Simulation summary

rigid-ion Morse (force field) run on BaSrTi2O6 [Amm2], -1.2% biaxial strain in the (001) plane (remark: doubtful) finished: frequency of the lowest Γ-point optical mode (negative values denote imaginary frequencies) = 117.8 cm-1
LDA (VWN) run on Mn2OS [R-3m], ferromagnetically ordered finished: electronic DOS in a window of about ±0.4 eV centered on the Fermi energy = 0.607 states/eV per atom, spin polarization near the Fermi level = -12.64 %, maximum spin magnetic moment on a single atom = 3.518 μ_B
PET-OMAD-S (machine-learned potential) run on GePdPt [Pm], biaxial ε_∥ = -1.6%, (010) plane finished: strain energy = 2.213 meV/atom, avg. in-plane stress (+ = tension) = -1.700 GPa
DFT-PBEsol run on Al2LaLuO6 [Imm2] finished: lattice parameter a = 5.295 angstrom, cell length b = 7.471 angstrom, cell length c = 5.298 angstrom, ρ_calc = 7.349 g cm⁻³, average nearest-neighbor distance ⟨d_NN⟩ = 1.978 angstrom
PET-OMat-S (machine-learned potential) run on cubic Cl3CsHg [Pm-3m] finished: shear modulus (VRH average) = 10.73 GPa, VRH Young's modulus = 28.43 GPa, elastic stiffness coefficient c11 = 44.84 GPa, elastic stiffness coefficient c12 = 18.34 GPa, elastic stiffness coefficient c44 = 9.31 GPa, Poisson's ratio from the Hill-averaged bulk and shear moduli = 0.326
DFT-PBEsol run on RbCeOSe [Pmm2], +3.6% biaxial strain in the (001) plane finished: electronic DOS in a window of about ±0.2 eV centered on the Fermi energy = 1.594 states/eV per atom, mean Fermi speed = 0.415 10⁵ m/s, spin polarization near the Fermi level = 97.25 %, maximum spin magnetic moment on a single atom = 0.749 μ_B, strain energy = 12.16 meV/atom, avg. in-plane stress (+ = tension) = 1.774 GPa
DFT (LDA) run on Al6AsSb5 [P3m1], in the Ga6AsSb5 lattice finished: average nearest-neighbor distance ⟨d_NN⟩ = 2.573 angstrom, mean bond length between the Al site and its 4 nearest neighbours = 2.595 angstrom
WC run on Au7Cu3 [C2], +3% (100) biaxial strain, out-of-plane dimension fixed (remark: doubtful: the k-mesh, or the interpolation on it, may be too coarse) finished: electronic DOS in a window of about ±0.2 eV centered on the Fermi energy = 0.349 states/eV per atom
DFT-PBEsol run on Au2CNa4Te [Amm2] finished: ΔE_f = -0.01 eV/atom
PBE+D3(BJ) run on BiInSe2Te [R3m] finished: calculated E_gap = 0.44 eV
rev-vdW-DF2 run on B2InN3 [Cmcm], P = 4 GPa finished: lattice parameter a = 2.725 angstrom, cell length b = 15.44 angstrom, cell length c = 5.953 angstrom, ρ_calc = 4.731 g cm⁻³, average nearest-neighbor distance ⟨d_NN⟩ = 1.524 angstrom, mean bond length between the In site and its 2 nearest neighbours = 1.980 angstrom
PBE+U run on CoMo2Na2O8 [P-1] finished: lattice parameter a = 5.103 angstrom, cell length b = 6.045 angstrom, cell length c = 6.526 angstrom
PBEsol0 run on tungsten disulfide [P63/mmc], biaxial ε_∥ = +1.2%, (0001) plane finished: calculated E_gap = 2.08 eV; vs experimental value: unstrained WS2 (2H, P63/mmc): band gap 1.35 eV
DFT-r2SCAN run on BaCd2Sb2 [P-3m1], in the BaCd2As2 lattice finished: average nearest-neighbor distance ⟨d_NN⟩ = 2.876 angstrom, mean bond length between the Sb site and its 4 nearest neighbours = 2.799 angstrom
DFT-PBE run on BaTiInSi2 [Cmmm] finished: ΔE_f = -0.18 eV/atom
DFT-PBE run on Au4GeP4Pb [Amm2], biaxial ε_∥ = +0.75%, (010) plane finished: cell volume per atom = 21.1 Å3/atom
DFT (LDA) run on RuCoB2 [P21/m] finished: electronic DOS in a window of about ±0.2 eV centered on the Fermi energy = 0.867 states/eV per atom
DFT-PBE run on N2TiW [R-3m], P = 4.5 GPa finished: cell volume per atom = 9.8 Å3/atom
DFT-PBEsol run on TaWMo2N4 [P3m1], -1% uniaxial strain along [0001] finished: average lateral strain = 0.263 %
DFT-PBEsol run on B4NbTi [P6/mmm] finished: electronic DOS in a window of about ±0.2 eV centered on the Fermi energy = 0.237 states/eV per atom, shear modulus (VRH average) = 253.1 GPa, VRH Young's modulus = 585.4 GPa, elastic stiffness coefficient c11 = 659.8 GPa, elastic stiffness coefficient c12 = 92.35 GPa, elastic stiffness coefficient c13 = 147.2 GPa
RPBE run on molybdenum disulphide, two-dimensional crystal, uniaxial ε = +3% along the shortest lattice translation finished: hole effective mass (harmonic mean over directions) = 2.095 m₀, strain energy = 9.010 meV/atom, in-plane uniaxial stress (+ tensile, − compressive) = 3.136 N/m
revPBE+D3(BJ) run on AuBiSe2 [R-3m] finished: cell volume per atom = 23.2 Å3/atom
rVV10 run on hexagonal GeSb4Te7 [P-3m1], +2% biaxial strain in the (0001) plane finished: lattice parameter a = 4.465 angstrom, cell length c = 23.44 angstrom, ρ_calc = 5.962 g cm⁻³, average nearest-neighbor distance ⟨d_NN⟩ = 3.096 angstrom, distance from germanium to the closest atom in its first coordination shell = 3.083 angstrom, maximum distance from Ge to its first-shell neighbors = 3.083 angstrom; vs experimental value: unstrained GeSb4Te7 (P-3m1): a = 4.27, c = 23.84 Å (powder, X-ray diffraction); unstrained GeSb4Te7 (trigonal, P-3m1): density 6.503 g/cm³ (calculated from lattice parameters)
DFT-PBEsol run on HfN3NbW [Imm2] finished: cell volume per atom = 10.7 Å3/atom
DFT-PBE run on AlInN8Sc6 [Pmmm], uniaxial ε_[100] = +1.5%, ε_⊥ = 0 finished: conduction-band effective mass = 0.28 m₀
DFT-PBEsol run on Na2InGa [F-43m] finished: cell volume per atom = 22.2 Å3/atom
LAK run on Al4CoMnNi4 [P4mm] (remark: doubtful: it includes the strain energy of another functional's geometry) finished: ΔE_f = -0.53 eV/atom
TPSS run on BaBrPPb [Pmm2] finished: cell volume per atom = 46.2 Å3/atom
DFT-PBE run on KLaO6Sn2 [P4/mmm] finished: conduction-band effective mass = 0.19 m₀
rigid-ion Morse (force field) run on lithium chromium oxide [C2/m] finished: cell volume per atom = 8.8 Å3/atom; vs experimental value: LiCrO2 (R-3m): volume 8.76 Å³/atom (diffraction)
DFT-PBEsol run on Al2Ga [C2/c], P = 4 GPa finished: lattice parameter a = 4.949 angstrom, cell length b = 8.441 angstrom, cell length c = 4.872 angstrom, ρ_calc = 4.305 g cm⁻³, average nearest-neighbor distance ⟨d_NN⟩ = 2.795 angstrom, distance from aluminum to the closest atom in its first coordination shell = 2.795 angstrom
DFT-r2SCAN run on NbRe3S4Se4 [Pm] finished: calculated E_gap = 0.00 eV